Computed values

cubic PbVO₃ [Pm-3m, cubic], spins ferromagnetic; r²SCAN (remark: doubtful: it includes the strain energy of another functional's geometry); formation energy: -2.08 eV/atom
chalcopyrite ZnSiAs₂ [I-42d, tetragonal], -3% biaxial strain in the (001) plane; WC; calculated band gap E_g: 0.93 eV; vs experiment: unstrained ZnSiAs2 (I-42d): band gap 1.7 eV
BiSbSeTe₂ [Cm, monoclinic]; PBE+D3(BJ); formation energy: -0.21 eV/atom
AgCu₇O₄ [P2/m, monoclinic]; PBE; reciprocal of the direction-averaged inverse hole effective mass: 0.561 m_0